Calculated properties

Crystal; Space group; System; Method; Remark; Result; experiment
CdCl2-type nickel(II) chloride; R-3m; at 3 gigapascals; DFT-LDA; -; largest local spin magnetic moment μ_spin 1.403 μB; NiCl2 (CdCl2 type, R-3m) at ambient pressure: ordered moment 2.11 μB (for Ni)
NaCoF4; Cmmm; -1.5% equibiaxial strain in (001), other strain components zero; GGA-PBE; -; largest local spin magnetic moment μ_spin 3.195 μB; -
ilmenite-type MnGeO3; R-3; -; DFT-LDA; -; largest local spin magnetic moment μ_spin 4.317 μB; ordered moment 4.6 μB (for Mn, at 4.2 K, by neutron diffraction, on a powder)
NaCrSe2; R-3m; +3% biaxial strain in the (0001) plane; r²SCAN; -; "largest local spin magnetic moment μ_spin 3.233 μB; E_strained − E_unstrained 13.74 meV atom⁻¹; average in-plane normal stress (+ tensile, − compressive) 3.463 GPa"; unstrained NaCrSe2 (R-3m): ordered moment 2.3 μB (for Cr, neutron diffraction)
HfVTi2O8; Pmm2; -; GGA-PBEsol; -; largest local spin magnetic moment μ_spin 0.799 μB; -
LiMnTaO4; P4322; -; r²SCAN; -; largest local spin magnetic moment μ_spin 4.480 μB; -
Sr2HfMnO6; P4/mmm; -1% [001] uniaxial strain; GGA-PBEsol; not the ground state; largest local spin magnetic moment μ_spin 2.780 μB; -
MgCd2Co3O6; P3m1; -; GGA-PBE; -; largest local spin magnetic moment μ_spin 2.575 μB; -